Compound & Space group & measured & Functional & Remark & Result \\
\hline
K3Mo10O30 & C2/m, monoclinic & - & RPBE & - & net magnetic moment 0.00 μB per atom \\
LiEuPSe4 & Ama2 & - & rVV10 & - & formation energy -0.88 eV per atom \\
rutile-type CrO2 & - & - & optB88-vdW & - & longitudinal speed of sound 9.01 km/s; transverse speed of sound 4.86 km/s; Debye temperature 747 K \\
sursassite Mn2Al3Si3O11(OH)3 & - & - & r²SCAN+D3 & D3 may have made this false & bulk modulus 149 GPa \\
TlBiTe2 & R-3m, rhombohedral & - & r²SCAN-L & - & volume 36.0 Å³ per atom \\
Rh2Si & Pnma, orthorhombic & - & MS2 & - & volume 12.9 Å³ per atom \\
brunogeierite (Fe2GeO4) & - & ordered moment 4.05 μB (for Fe, 1.8 K, neutron powder diffraction) & PBE+U & - & spin moment of Fe 3.46 μB \\
2-MnP4 & P-1, triclinic & - & optB86b-vdW & - & net magnetic moment 0.00 μB per atom \\
rock-salt LaS & Fm-3m & volume 24.24 Å³/atom (diffraction) & PBE0 & - & volume 25.1 Å³ per atom \\
B2 CsI & - & electronic permittivity 3.07 & PBE+D3 & - & electronic permittivity 3.36 \\
C & Fd-3m & zone-centre LO phonon 1332 cm⁻¹ (diamond) & revTPSS & the same as without the splitting, since it has no polar mode & highest phonon at Γ with LO-TO splitting 1301 cm⁻¹ \\
Ba2HgS5 & Pnma, orthorhombic & a = 12.19, b = 8.677, c = 8.371 Å (293 K, diffraction, on the paper's own axes) & HSE06+D3 & - & lattice constant a 12.071 Å; lattice constant b 8.488 Å; lattice constant c 8.229 Å \\